Within SevenNet-l3i5 (machine-learned potential), triclinic In₄AlGaP₂As₄ (space group No. 1) is found to have a G_VRH of 29.68 GPa, an E_VRH of 75.67 GPa, a highest Γ-point phonon frequency of the simulation cell of 404.8 1/cm and an alloy formation enthalpy from the Cm parent compounds In₂GaPAs₂ and In₂AlPAs₂ of -0.622 meV atom⁻¹. Within PET-OMat-S (machine-learned potential), monoclinic ordered K₂NaAlAs₁.₅P₀.₅ (space group No. 8) is found to have a G_VRH of 14.78 GPa, an E_VRH of 36.13 GPa, a highest Γ-point phonon frequency of the simulation cell of 352.8 1/cm, an alloy formation enthalpy from the Ibam parent compounds K₂NaAlAs₂ and K₂NaAlP₂ of 0.671 meV atom⁻¹, a Poisson's ratio (Voigt–Reuss–Hill average) of 0.222 and a longitudinal sound speed in the polycrystalline material of 4.006 km/s. Cs2MgCdBr6 (space group P-3m1) was studied in DFT-PBEsol, where its G_VRH equals 3.86 GPa, its E_VRH equals 10.62 GPa, its highest Γ-point phonon frequency of the simulation cell equals 264.4 1/cm, its alloy formation enthalpy from the P63/mmc parent compounds CsCdBr₃ and CsMgBr₃ equals 1.431 meV atom⁻¹ and its Poisson's ratio (Voigt–Reuss–Hill average) equals 0.376. triclinic Mg₃SnGe₂Si₂N₈ (space group No. 1) was studied in SevenNet-0 (machine-learned potential), where its G_VRH equals 64.93 GPa, its E_VRH equals 167.1 GPa, its highest Γ-point phonon frequency of the simulation cell equals 792.5 1/cm, its Poisson's ratio (Voigt–Reuss–Hill average) equals 0.286, its longitudinal sound speed in the polycrystalline material equals 7.116 km/s and its transverse sound velocity vt of the polycrystalline aggregate equals 3.892 km/s. triclinic ordered Na₀.₅Li₀.₅CaHSiO₄ (space group No. 1) was studied in MACE-MPA-0+D3(BJ) (machine-learned potential), where its G_VRH equals 45.59 GPa, its E_VRH equals 114.2 GPa, its highest Γ-point phonon frequency of the simulation cell equals 2278 1/cm, its alloy formation enthalpy from the P21 parent compounds NaCaHSiO₄ and LiCaHSiO₄ equals 2.980 meV atom⁻¹, its Poisson's ratio (Voigt–Reuss–Hill average) equals 0.253 and its longitudinal sound speed in the polycrystalline material equals 7.123 km/s. tetragonal KCo₂SbAs (space group No. 107) was studied in SevenNet-0 (machine-learned potential), where its G_VRH equals 15.74 GPa, its E_VRH equals 41.76 GPa, its elastic tensor component C11 equals 71.20 GPa, its elastic tensor component C12 equals 33.40 GPa, its elastic tensor component C13 equals 31.10 GPa and its elastic tensor component C33 equals 42.17 GPa. orthorhombic ordered Ga₀.₅In₀.₅As₀.₇₅Sb₀.₂₅ (space group No. 25) was studied in PET-OMAD-S (machine-learned potential), where its G_VRH equals 26.35 GPa, its E_VRH equals 67.91 GPa, its highest Γ-point phonon frequency of the simulation cell equals 240.2 1/cm, its Poisson's ratio (Voigt–Reuss–Hill average) equals 0.289, its Vickers hardness (empirical model) equals 3.978 GPa and its longitudinal sound speed in the polycrystalline material equals 4.002 km/s. orthorhombic SnPb₃Ge₂Si₂ (space group No. 42) was studied in PET-OMAD-S (machine-learned potential) (remark: doubtful: it relaxed to a cell whose proportions differ from the given one's by over 8%), where its G_VRH equals 11.35 GPa, its E_VRH equals 31.41 GPa, its highest Γ-point phonon frequency of the simulation cell equals 331.1 1/cm and its alloy formation enthalpy from the Pmm2 parent compounds Sn₂GeSi and Pb₂GeSi equals 9.843 meV atom⁻¹. Ag2Al2SeS3 (space group C2) was studied in MACE-MPA-0 (machine-learned potential), where its G_VRH equals 17.00 GPa, its E_VRH equals 46.30 GPa, its highest Γ-point phonon frequency of the simulation cell equals 406.4 1/cm, its alloy formation enthalpy from the I4̄2d parent compounds AgAlSe₂ and AgAlS₂ equals 7.125 meV atom⁻¹, its Poisson's ratio (Voigt–Reuss–Hill average) equals 0.362 and its longitudinal sound speed in the polycrystalline material equals 4.392 km/s. Within DFT-r2SCAN, monoclinic Sc₂GeSiO₇ (space group No. 8) is found to have a G_VRH of 65.66 GPa, an E_VRH of 172.9 GPa, a Poisson's ratio (Voigt–Reuss–Hill average) of 0.317, a longitudinal sound speed in the polycrystalline material of 8.013 km/s, a transverse sound velocity vt of the polycrystalline aggregate of 4.148 km/s and a Debye temperature from elastic constants of 604.3 K. Within DFT-PBE, monoclinic Pb₆S₅Se (space group No. 12) is found to have a G_VRH of 30.45 GPa, an E_VRH of 76.33 GPa, a Poisson's ratio (Voigt–Reuss–Hill average) of 0.253, a longitudinal sound speed in the polycrystalline material of 3.547 km/s and a transverse sound velocity vt of the polycrystalline aggregate of 2.039 km/s. Mg2Cl3Br (space group P-6m2) was studied in DFT-PBEsol, where its G_VRH equals 9.10 GPa, its E_VRH equals 25.16 GPa, its elastic tensor component C11 equals 39.10 GPa, its elastic tensor component C12 equals 37.06 GPa and its elastic tensor component C13 equals 12.24 GPa. tetragonal ordered Al₀.₅Ga₀.₅P (space group No. 115) was studied in PET-MAD-S 1.6 (machine-learned potential), where its G_VRH equals 48.10 GPa, its E_VRH equals 120.0 GPa, its highest Γ-point phonon frequency of the simulation cell equals 429.3 1/cm, its alloy formation enthalpy from the F4̄3m parent compounds GaP and AlP equals 1.512 meV atom⁻¹, its Poisson's ratio (Voigt–Reuss–Hill average) equals 0.248 and its longitudinal sound speed in the polycrystalline material equals 6.667 km/s. orthorhombic ordered Sn₀.₅Ge₀.₅O₂ (space group No. 65) was studied in DFT-PBEsol, where its G_VRH equals 105.2 GPa and its E_VRH equals 270.7 GPa. Within PET-OMat-S (machine-learned potential), tetragonal TiCoNiSi₆ (space group No. 107) is found to have a G_VRH of 69.87 GPa, an E_VRH of 179.4 GPa, an elastic tensor component C11 of 208.9 GPa, an elastic tensor component C12 of 78.34 GPa, an elastic tensor component C13 of 115.6 GPa and an elastic tensor component C33 of 214.0 GPa. Within MACE-MPA-0 (machine-learned potential), CdCoTe2 (space group R3m) (remark: not the ground state) is found to have a G_VRH of 12.14 GPa, an E_VRH of 32.54 GPa, an elastic tensor component C11 of 51.84 GPa, an elastic tensor component C12 of 24.77 GPa, an elastic tensor component C13 of 20.16 GPa and an elastic tensor component C33 of 74.67 GPa. rock-salt tin(II) telluride was studied in DFT-PBEsol (remark: doubtful), where its G_VRH equals 31.79 GPa, its E_VRH equals 78.11 GPa, its elastic tensor component C11 equals 140.5 GPa, its elastic tensor component C12 equals 1.75 GPa, its elastic tensor component C44 equals 17.70 GPa and its Poisson's ratio (Voigt–Reuss–Hill average) equals 0.229. In the lab, it shows a shear modulus of 20.8 GPa (isotropic average of measured elastic constants), a Young's modulus of 51.2 GPa (ultrasonic pulse echo), a C11 of 109.3 GPa (298 K), a C12 of 7.5 GPa (298 K), a C44 of 11.72 GPa (298 K) and a Poisson's ratio of 0.267 (isotropic average of measured elastic constants). tetragonal CoAuAgGa (space group No. 99) was studied in PET-OMat-S (machine-learned potential), where its G_VRH equals 28.22 GPa, its E_VRH equals 78.16 GPa, its elastic tensor component C11 equals 137.1 GPa, its elastic tensor component C12 equals 93.21 GPa, its elastic tensor component C13 equals 107.7 GPa and its elastic tensor component C33 equals 127.7 GPa. Within EAM (force field), TiWMoNi (space group F-43m) is found to have a G_VRH of 74.90 GPa, an E_VRH of 198.6 GPa, an elastic tensor component C11 of 255.8 GPa, an elastic tensor component C12 of 156.8 GPa, an elastic tensor component C44 of 98.83 GPa and a Poisson's ratio (Voigt–Reuss–Hill average) of 0.326. Within MACE-MPA-0 (machine-learned potential), Ni2GaBi (space group Pmn21) is found to have a G_VRH of 26.92 GPa and an E_VRH of 73.20 GPa. Within DFT-PBE, anatase-type zirconium dioxide (space group No. 141) is found to have a G_VRH of 39.83 GPa, an E_VRH of 111.0 GPa, an elastic tensor component C11 of 307.6 GPa, an elastic tensor component C12 of 103.5 GPa, an elastic tensor component C13 of 133.9 GPa and an elastic tensor component C33 of 210.1 GPa. In the lab, ZrO2 (monoclinic, P21/c) shows a shear modulus of 96 GPa (polycrystal, 298 K). In the lab, ZrO2 (phase not stated) shows a Young's modulus of 205 GPa (298 K). CdMg2ZnO4 (space group Amm2) was studied in MACE-MPA-0 (machine-learned potential), where its G_VRH equals 27.51 GPa, its E_VRH equals 75.19 GPa, its highest Γ-point phonon frequency of the simulation cell equals 565.2 1/cm, its alloy formation enthalpy from the Amm2 parent compounds CdZn₃O₄ and CdMg₃O₄ equals -1.585 meV atom⁻¹, its Poisson's ratio (Voigt–Reuss–Hill average) equals 0.366 and its longitudinal sound speed in the polycrystalline material equals 5.508 km/s. InAlGa2O6 (space group Cm) was studied in SevenNet-0 (machine-learned potential), where its G_VRH equals 57.25 GPa, its E_VRH equals 151.8 GPa, its highest Γ-point phonon frequency of the simulation cell equals 696.7 1/cm, its alloy formation enthalpy from the Cm parent compounds InGa₃O₆ and InAl₃O₆ equals 5.895 meV atom⁻¹, its Poisson's ratio (Voigt–Reuss–Hill average) equals 0.326 and its longitudinal sound speed in the polycrystalline material equals 6.366 km/s. tetragonal ordered Ba₀.₅Sr₀.₂₅Ca₀.₂₅TiO₃ (space group No. 139) was studied in MACE-MPA-0 (machine-learned potential), where its G_VRH equals 98.43 GPa, its E_VRH equals 248.4 GPa, its highest Γ-point phonon frequency of the simulation cell equals 731.6 1/cm, its Poisson's ratio (Voigt–Reuss–Hill average) equals 0.262, its longitudinal sound speed in the polycrystalline material equals 7.663 km/s and its transverse sound velocity vt of the polycrystalline aggregate equals 4.352 km/s. Within DFT-PBEsol, SnSi2Ge3 (space group P3m1) is found to have a G_VRH of 43.00 GPa, an E_VRH of 106.4 GPa, an elastic tensor component C11 of 127.4 GPa, an elastic tensor component C12 of 39.89 GPa, an elastic tensor component C13 of 32.28 GPa and an elastic tensor component C33 of 145.3 GPa. monoclinic TiNbCN (space group No. 12) was studied in PET-MAD-S 1.6 (machine-learned potential), where its G_VRH equals 152.5 GPa, its E_VRH equals 384.0 GPa, its Poisson's ratio (Voigt–Reuss–Hill average) equals 0.259, its longitudinal sound speed in the polycrystalline material equals 8.441 km/s, its transverse sound velocity vt of the polycrystalline aggregate equals 4.813 km/s and its Debye temperature from elastic constants equals 726.9 K. When TiNbCN (alloy, Fm-3m) is measured, the Young's modulus is 460 GPa (sound velocity) and the Poisson's ratio is 0.22 (sound velocity). Within PET-MAD-S 1.6 (machine-learned potential), Sn2PbSiGe4 (space group Pm) is found to have a G_VRH of 28.96 GPa, an E_VRH of 73.51 GPa, a highest Γ-point phonon frequency of the simulation cell of 342.7 1/cm, an alloy formation enthalpy from the Pm parent compounds SnSiGe₂ and SnPbGe₂ of 35.84 meV atom⁻¹, a Poisson's ratio (Voigt–Reuss–Hill average) of 0.269 and a longitudinal sound speed in the polycrystalline material of 4.011 km/s. Within DFT-PBE, trigonal PbSbAsO₆ (space group No. 149) is found to have a G_VRH of 46.02 GPa, an E_VRH of 119.7 GPa, a highest Γ-point phonon frequency of the simulation cell of 639.6 1/cm, a Poisson's ratio (Voigt–Reuss–Hill average) of 0.300, a longitudinal sound speed in the polycrystalline material of 5.062 km/s and a transverse sound velocity vt of the polycrystalline aggregate of 2.705 km/s. Within MACE-MPA-0 (machine-learned potential), rhombohedral ordered Na₀.₇₅Li₀.₂₅NbN₂ (space group No. 166) is found to have a G_VRH of 74.04 GPa, an E_VRH of 186.9 GPa, an elastic tensor component C11 of 337.0 GPa, an elastic tensor component C12 of 91.89 GPa, an elastic tensor component C13 of 40.50 GPa and an elastic tensor component C33 of 207.5 GPa. Within MACE-MPA-0 (machine-learned potential), rhombohedral ordered Mg₀.₅Zn₀.₅Sn₀.₅Si₀.₅O₃ (space group No. 146) is found to have a G_VRH of 48.37 GPa, an E_VRH of 125.5 GPa, an elastic tensor component C11 of 272.8 GPa, an elastic tensor component C12 of 100.9 GPa, an elastic tensor component C13 of 21.45 GPa and an elastic tensor component C33 of 158.2 GPa. AgAlTe2 (space group I-42d) was studied in WC, where its G_VRH equals 15.53 GPa, its E_VRH equals 42.45 GPa, its elastic tensor component C11 equals 68.78 GPa, its elastic tensor component C12 equals 48.66 GPa, its elastic tensor component C13 equals 45.55 GPa and its elastic tensor component C33 equals 61.84 GPa. cubic BTO was studied in DFT-PBEsol, where its G_VRH equals 116.7 GPa, its E_VRH equals 287.9 GPa, its Poisson's ratio (Voigt–Reuss–Hill average) equals 0.234, its longitudinal sound speed in the polycrystalline material equals 7.366 km/s, its transverse sound velocity vt of the polycrystalline aggregate equals 4.342 km/s and its Debye temperature from elastic constants equals 617.0 K. Measurements on it find a Young's modulus of 120 GPa (cubic, ceramic, above Tc). Measurements on BaTiO3 (P4mm) find a Poisson's ratio of 0.3 (ceramic, approximate value), a longitudinal speed of sound of 5.65 km/s (293 K, sample density 5.5 g/cm3) and a transverse speed of sound of 3.03 km/s (293 K, sample density 5.5 g/cm3). Measurements on BaTiO3 (tetragonal, P4mm) find a shear modulus of 67 GPa (293 K, polycrystal average from single-crystal data).